BaCa5ZrO8 (space group Immm) was studied in AM05 (remark: doubtful: it includes the strain energy of another functional's geometry), where its formation enthalpy equals -3.07 eV per atom. RhCo₅Ir₃ (space group Imm2) was studied in DFT-PBEsol (remark: doubtful), where its magnetization M equals 0.15 μ_B/atom. BaLaFeTaO₆ (space group I4̄) (uniaxially strained by -2.4% along [100]) was studied in DFT (LDA), where its density of electronic states g(E) within roughly 0.2 eV on either side of the Fermi level equals 0.401 states/eV per atom, its spin polarization around the Fermi energy equals -100 % and its largest single-site spin moment (m_max) equals 3.461 Bohr magnetons. Within DFT-HSE06, Co₃RuNi₄Si₄ (space group Cc) is found to have a calculated band-gap energy of 0.00 eV. Au₈InSn₂ (space group C2/m) ((001) in-plane biaxial strain of -1.5%) was studied in DFT (LDA), where its density of electronic states g(E) within roughly 0.4 eV on either side of the Fermi level equals 0.330 states/eV per atom. Within LAK, hexagonal FeGe (space group P6/mmm) is found to have a density of electronic states g(E) within roughly 0.2 eV on either side of the Fermi level of 0.453 states/eV per atom, a spin polarization around the Fermi energy of 2.58 % and a largest single-site spin moment (m_max) of 2.526 Bohr magnetons. Experimentally, FeGe (P6/mmm) has an ordered moment of 1.6 μB (single crystal, for Fe, 4.2 K, single-crystal neutron diffraction). LuCuO₂ (space group R3̄m) was studied in DFT-PBEsol, where its elastic constant C33 equals 319.0 GPa, its elastic constant C44 equals 13.88 GPa and its νH equals 0.373. Nb₂AuC (space group P6₃/mmc) was studied in DFT-r2SCAN, where its volume per atom equals 15.0 Å³ per atom. Within DFT-r2SCAN, IrNi3Cu3Al (space group R3m) is found to have a calculated band-gap energy of 0.00 eV. Within TASK, ordered Mg₀.₂₅Cd₀.₂₅Zn₀.₅Te (space group I4̄m2) is found to have a density of electronic states g(E) within roughly 0.2 eV on either side of the Fermi level of 0.299 states/eV per atom. K₂LiScBr₆ (space group I4/m) was studied in DFT-r2SCAN, where its median photon energy of the optical transitions equals 8.570 eV. Within DFT (LDA), Ca2CrO3Cl (space group P4/nmm) is found to have a bulk modulus of 94 GPa. Within DFT-r2SCAN, Ag₂PdO₂ (space group Immm) ((010) in-plane biaxial strain of -2%) is found to have a volume per atom of 13.3 Å³ per atom. Measurements on unstrained Ag2PdO2 (Immm) find a volume of 13.56 Å³/atom (diffraction). PbSi₈C (space group R3m) was studied in vdW-DF3-opt2 (remark: doubtful), where its density of electronic states g(E) within roughly 0.2 eV on either side of the Fermi level equals 0.154 states/eV per atom. NaCa₂Fe₂N₃ (space group Cc) was studied in DFT-PBEsol, where its formation enthalpy equals -0.58 eV per atom. Cd₂SnSTeSe (space group Cmcm) (constrained to the Pb₂SnSTeSe lattice) was studied in DFT-r2SCAN, where its average nearest-neighbor distance equals 2.822 angstrom and its Cd-site bond length averaged over the 6 nearest neighbours equals 3.116 angstrom.